First-principles data

crystal; symmetry; experiment; functional; atomic volume [A^3/atom]
LiZnP; P63mc, No. 186; LiZnP (F-43m): volume 16.08 Å³/atom (diffraction); r2SCAN+rVV10; 14.8